r2SCAN run on Lu5Sn3O (Fmmm, orthorhombic), neutral vacancy on the lutetium sublattice (VLu) (site 1 of 3), cell size N_atoms = 36 finished: density of states within about 0.4 eV of the Fermi energy = 0.424 states/eV per atom
HSE06 run on GaAl5P6 (R3), neutral P vacancy (site 2 of 4), 48-atom cell finished: computed max. energy gap near E_F = 1.472 eV, computed gap between the highest occupied and lowest unoccupied levels = 0.559 eV, M_tot per cell = 1 μ_B, max. atomic spin moment m_s = 0.184 μ_B
GAM run on GaAl3N2P2 (P3m1), (11-20) surface, 3.5 Å film finished: ionization energy = 5.72 eV
r²SCAN+SOC run on BaPd6Sb4 (P-6m2), Ge substituting for Sb (9-fold site), 1 in 12 finished: energy of substitution = 0.16 eV
PBEsol run on Ti4CoAg (P4/mmm), (101) surface, 11.3 Å film finished: density of states within about 0.2 eV of the Fermi energy = 0.899 states/eV per atom, max. atomic spin moment m_s = 0.000 μ_B
PBEsol run on K2SiH6 (P-3m1), (11-20) surface, 10.6 Å film finished: surface formation energy = 0.42 J m⁻²
mTASK run on RuAl2 (I4/mmm, tetragonal), (001) surface, 8.4-Å-thick slab finished: computed band gap = 0.00 eV [experiment: bulk RuAl2 (Fddd): band gap 0.3 eV (polycrystal, 95% dense, Arrhenius fit of resistivity above 500 K)]
HSE06 run on In2Te (C2/m, monoclinic), (110) surface, 12.4-Å-thick slab finished: WF = 4.23 eV
r²SCAN+rVV10 run on WNi4 (I4/m, tetragonal), (101) surface, 11.9-Å-thick slab finished: WF = 4.85 eV
r2SCAN run on Pb3Se2Te (P2/m, monoclinic), neutral vacancy on the tellurium sublattice (VTe), relative to the pure elements, supercell of 24 atoms finished: energy of formation = 2.14 eV
HSE06 run on BeGaAlSe4 (I-4, tetragonal) finished: computed max. energy gap near E_F = 2.785 eV, computed gap between the highest occupied and lowest unoccupied levels = 2.785 eV
HSE06 run on TaNb4VN6 (R3, rhombohedral), neutral vacancy on the tantalum sublattice (v_Ta), relative to the pure elements, supercell of 48 atoms (remark: doubtful: it includes the strain energy of another functional's geometry) finished: energy of formation = 3.32 eV